First-principles data

Formula	Space group	Case	Functional	Remark	Result	experiment
Ti$_5$S$_2$Se$_8$	C2/m	-	r2SCAN+rVV10	-	E$_{form}$ -1.36 eV/atom	-
RuZrTi$_2$N$_4$	P$\bar{6}$m2	pressure: 3 GPa	r2SCAN meta-GGA	-	V/N 10.4 A^3/atom	-
Cu$_6$NbTi$_2$	P6/mmm	-	r2SCAN meta-GGA	-	V/N 13.2 A^3/atom	-
AlIrTcTa	P$\bar{4}$3m	-	HSE06 hybrid DFT	-	computed bandgap 0.00 eV	-
Bi$_2$S$_3$	R$\bar{3}$c	-	DFT (PBEsol)	-	V/N 27.2 A^3/atom	Bi2S3 (Pnma): volume 25.36 Å³/atom (diffraction)
MoTiSiC3	P3m1	-	LAK	-	E$_{form}$ 0.08 eV/atom	-
C$_7$H$_5$P	Pc	-	GW (G₀W₀@HSE06)	-	computed bandgap 5.34 eV	-
Pt$_9$Fe$_2$Mn	P4/mmm	-	r2SCAN meta-GGA	not the ground state	C13 196.5 GPa; C33 326.3 GPa; C44 115.5 GPa; maximum site-projected spin moment 4.175 Bohr magnetons; ν$_{VRH}$ 0.329; isotropic aggregate V$_P$ 4.498 km/s	-